{"formula": "Co5Mn2Si", "sg": "No. 55", "xc": "vdW-DF2", "remark": "doubtful: the result may owe much to the strain of another method's geometry", "net magnetic moment μ [μB/atom]": 1.3}
{"formula": "MgCd5S3Te3", "sg": "No. 8", "xc": "MACE-MPA-0 (machine-learned potential)", "remark": "without LO-TO splitting", "highest Γ-point phonon frequency [cm⁻¹]": 297}
{"formula": "CoTi3S6", "sg": "No. 148", "xc": "PBEsol", "V/N [Å^3/atom]": 16}
{"formula": "Cu7Fe", "sg": "No. 225", "xc": "r²SCAN+rVV10", "remark": "not the ground state", "net magnetic moment μ [μB/atom]": 0.4}
{"formula": "PbH3Br", "sg": "No. 36", "case": "under 5 GPa pressure", "xc": "r²SCAN+D3(BJ)", "remark": "doubtful", "reciprocal of the direction-averaged inverse hole effective mass [m_0]": 0.730}
{"formula": "Si", "sg": "No. 12", "case": "+1.2% (010) biaxial strain", "xc": "r²SCAN", "lowest q = 0 optical phonon frequency ν_opt (minus sign if imaginary) [cm⁻¹]": 102.0}
{"formula": "HgAl4As4S", "sg": "R3m", "case": "on the lattice of HgGa4As4S", "xc": "r²SCAN", "mean NN distance [Å]": 2.425, "⟨dNN⟩ (Al site, 4-fold coordination) [Å]": 2.447}
{"formula": "Pb2V", "sg": "No. 70", "xc": "r²SCAN", "calculated VBM–CBM gap [eV]": 0.0}
{"formula": "Hg2ZnMgSeTe3", "sg": "No. 39", "xc": "vdW-DF2", "remark": "doubtful: it includes the strain energy of another functional's geometry", "E − E(Pmm2 ordering) [meV/atom]": -6.367}
{"formula": "Sn2TiS3Se3", "sg": "No. 146", "xc": "LDA", "remark": "doubtful: it includes the strain energy of another functional's geometry", "formation energy [eV/atom]": -0.6}
{"formula": "SrPbW2O8", "sg": "I-4", "xc": "WC", "remark": "doubtful: it includes the strain energy of another functional's geometry", "formation energy [eV/atom]": -2.4}
{"formula": "Co3B2", "sg": "No. 74", "xc": "r²SCAN", "net magnetic moment μ [μB/atom]": 0.3}
{"formula": "Pt3MgLiSi", "sg": "No. 160", "xc": "PET-OMAD-S (machine-learned potential)", "remark": "without LO-TO splitting", "highest Γ-point phonon frequency [cm⁻¹]": 396}
{"formula": "CdAu3", "sg": "No. 139", "case": "-2% strain applied along the [110] axis", "measured": "unstrained CdAu3 (P4/mmm): volume 17.46 Å³/atom (diffraction)", "xc": "r²SCAN", "V/N [Å^3/atom]": 18}
{"formula": "Ba2InGaO5", "sg": "Cm", "case": "+0.5% biaxial strain in the (001) plane", "xc": "r²SCAN", "unit-cell parameter a [Å]": 11.42, "b [Å]": 4.250, "c lattice constant [Å]": 6.261, "ρ_calc [g cm⁻³]": 6.128, "mean NN distance [Å]": 2.101, "minimum first-shell distance around Ga [Å]": 1.830}
{"formula": "Fe2TiSr3O9", "sg": "No. 123", "case": "+1.6% strain applied along the [110] axis", "xc": "rSCAN", "reflectivity R(λ = 589 nm) [%]": 36.07, "refractive index at 589 nm": 2.746, "extinction coefficient k at 589 nm": 1.774, "refractive index at 193 nm": 1.341, "extinction coefficient k at 193 nm": 0.761}
{"formula": "AlGa2Sb2P", "sg": "No. 44", "xc": "PET-MAD-S 1.6 (machine-learned potential)", "bulk elastic modulus [GPa]": 59}
{"formula": "Pd5Cu3", "sg": "P63/mcm", "xc": "r²SCAN", "calculated VBM–CBM gap [eV]": 0.0}
{"formula": "Zr2Hf2Se7Te", "sg": "No. 6", "xc": "M06-SX", "calculated lowest direct band-gap energy E_dir [eV]": 0.624}
{"formula": "Cu3Pd4Ge", "sg": "No. 139", "case": "-1.2% (001) biaxial strain", "xc": "MACE-MPA-0 (machine-learned potential)", "elastic strain energy [meV/atom]": 0.101, "mean in-plane normal stress in the tension-positive convention [GPa]": -0.026}
{"formula": "Al2ZnO4 spinel", "case": "(111) biaxial strain, ε∥ = +3.6%, ε⊥ = 0", "xc": "HSE06", "calculated lowest direct band-gap energy E_dir [eV]": 5.136, "reciprocal of the direction-averaged inverse hole effective mass [m_0]": 0.901, "elastic strain energy [meV/atom]": 36.97, "mean in-plane normal stress in the tension-positive convention [GPa]": 16.24}
{"formula": "NbTaAs2", "sg": "No. 44", "xc": "PBEsol", "lowest q = 0 optical phonon frequency ν_opt (minus sign if imaginary) [cm⁻¹]": 133.9}
{"formula": "Nb2MnSe6", "sg": "No. 12", "xc": "HISS", "remark": "not the ground state", "net magnetic moment μ [μB/atom]": 0.3}
{"formula": "Sn2MoHfSe8", "sg": "No. 12", "case": "(010) biaxial strain, ε∥ = -2.25%, ε⊥ = 0", "xc": "r²SCAN+rVV10", "net magnetic moment μ [μB/atom]": 0.2}
{"formula": "Cu3FeZr4", "sg": "No. 123", "xc": "r²SCAN", "bulk elastic modulus [GPa]": 123}
{"formula": "NbTa5", "sg": "No. 164", "case": "+1.5% strain applied along the [0001] axis", "xc": "r²SCAN", "V/N [Å^3/atom]": 18}
{"formula": "MoSc2O6", "sg": "No. 121", "xc": "HSE06", "bulk elastic modulus [GPa]": 158}
{"formula": "Co8P8Te5Se3", "sg": "No. 1", "case": "-3% (001) biaxial strain", "xc": "HSE06", "longest Se bond length in the first coordination shell [Å]": 2.550}
{"formula": "NbTl2O3F", "sg": "No. 107", "case": "-1.5% strain applied along the [100] axis", "xc": "r²SCAN", "remark": "doubtful", "electron effective mass [m_0]": 0.48}
{"formula": "In3Ga3PAs5", "sg": "R3", "case": "+0.5% uniaxial strain along [0001]", "xc": "r²SCAN", "remark": "doubtful: the gap is so narrow that the bands may be crossed or inverted", "calculated lowest direct band-gap energy E_dir [eV]": 0.112}
{"formula": "La2Zn5In3", "sg": "P-4m2", "xc": "PBEsol", "Voigt–Reuss–Hill shear modulus [GPa]": 28.14, "aggregate Young's modulus Y (VRH) [GPa]": 74.52, "second-order elastic constant C11 [GPa]": 119.0, "second-order elastic constant C12 [GPa]": 36.63, "second-order elastic constant C13 [GPa]": 56.30, "second-order elastic constant C33 [GPa]": 98.84}
{"formula": "NbSi2", "sg": "No. 63", "measured": "NbSi2 (P6222): Debye temperature 579 K (calorimetric, low-temperature specific heat)", "xc": "HSE06", "θD^el [K]": 549.4}